PBE gives Rb4NiBi2 intermetallic [C222_1] a V/N of 44.7 A^3/atom.
PET-MAD-S 1.6+D3(BJ) (machine-learned potential) gives the calcium gallium nitride Ca3Ga2N4 [C2/c] a V/N of 13.5 A^3/atom.
PBEsol predicts that C1 Si1 Sn1 Ta1 [Pmm2] has a V/N of 16.5 A^3/atom.
LDA predicts that the magnesium cadmium zinc sulfide MgCd2ZnS4 [Pm] (+2.4% (001) biaxial strain) has a V/N of 22.4 A^3/atom.
PBE gives PdAu4Cu3Sn4 intermetallic [C2/m] (-0.8% axial strain in the [010] direction) a V/N of 18.9 A^3/atom.
PET-OMAD-S (machine-learned potential) predicts that A15 niobium-tin has a V/N of 18.2 A^3/atom. Experimentally, it has a volume of 18.64 Å³/atom (diffraction).
r2SCAN gives thallium cadmium triiodide [Cmcm] a V/N of 37.5 A^3/atom.
PET-MAD-S 1.6 (machine-learned potential) predicts that Al3 As1 P1 Sb1 [P3m1] (at a pressure of 2 GPa) has a V/N of 23.5 A^3/atom.
PBEsol predicts that TiCo6Ge3Si3 [P3m1] (-1% biaxial strain in the (0001) plane) has a V/N of 11.8 A^3/atom.
Stillinger-Weber (force field) gives Cd3 Hg1 S1 Te3 [Imm2] a V/N of 31.5 A^3/atom.
PET-OMAD-S+D3(BJ) (machine-learned potential) gives InP3O9 [Cc] (-1% biaxial strain in the (001) plane) a V/N of 12.9 A^3/atom. As measured, unstrained InP3O9 (Cc) has a volume of 13.12 Å³/atom (diffraction).
PBE predicts that the iridium nickel silicide IrNi3Si8 [P4/mmm] has a V/N of 13.9 A^3/atom.
MACE-MPA-0 (machine-learned potential) gives As4 Mg1 Si2 Zn1 [I-4] a V/N of 23.2 A^3/atom.
PET-OMAD-S (machine-learned potential) predicts that the scandium aluminum gallium nitride Sc2AlGa3N6 [Cm] (at a pressure of 6 GPa) has a V/N of 9.6 A^3/atom.
PBE predicts that Cd2SSe [P4/mmm] (at 6 GPa) has a V/N of 20.6 A^3/atom.
GFN1-xTB (tight binding) predicts that Ti3SnS8 [P-4m2] (at 20 GPa) (remark: doubtful: it relaxed to a cell whose proportions differ from the given one's by over 8%) has a V/N of 14.7 A^3/atom.
EAM (force field) predicts that MgAl intermetallic [Fd-3m] has a V/N of 19.3 A^3/atom.
vdW-DF-cx predicts that C1 Ge1 Si2 [P-6m2] has a V/N of 20.3 A^3/atom.
r²SCAN+D3(BJ) gives In4 S1 Se3 [P3m1] a V/N of 28.9 A^3/atom.
PBEsol predicts that the strontium zirconium ruthenium oxide Sr2ZrRuO6 [Amm2] (at a pressure of 2 GPa) has a V/N of 12.9 A^3/atom.
PBE gives Cr2Au3TlPb10 intermetallic [C2] a V/N of 27.5 A^3/atom.
PET-MAD-S 1.6 (machine-learned potential) predicts that Hf3Mo3C2N4 [P3m1] has a V/N of 11.2 A^3/atom.
LDA gives hcp copper a V/N of 11.1 A^3/atom. Experimentally, Cu (Fm-3m) has a volume of 11.81 Å³/atom (diffraction).
vdW-DF predicts that Hf1 S1 Se1 [P3m1] (+0.5% (0001) biaxial strain) has a V/N of 26.0 A^3/atom.
PBE+D3(BJ) predicts that C7 Pb1 Si4 [P-6] (-1.5% axial strain in the [1-100] direction) has a V/N of 13.4 A^3/atom.
PET-OMAD-S (machine-learned potential) gives AlW [P3m1] a V/N of 15.5 A^3/atom.
PBEsol predicts that the indium aluminum gallium arsenide In3AlGaAs5 [Cm] (-0.5% axial strain in the [010] direction) has a V/N of 25.8 A^3/atom.
PBEsol predicts that Al1 As2 Ga2 N1 [Imm2] has a V/N of 18.0 A^3/atom.
RPBE gives CuZr [Pm-3m] a V/N of 17.9 A^3/atom.
LDA gives Na1 P2 Sb1 [Fd-3m] a V/N of 45.1 A^3/atom.
PBE+D3(BJ) predicts that Sb2 Sc2 Se1 Te5 [Cm] has a V/N of 27.8 A^3/atom.
r2SCAN gives zinc-blende GaP [F-43m] a V/N of 20.2 A^3/atom. When GaP (F-43m) is measured, the volume is 20.24 Å³/atom (diffraction).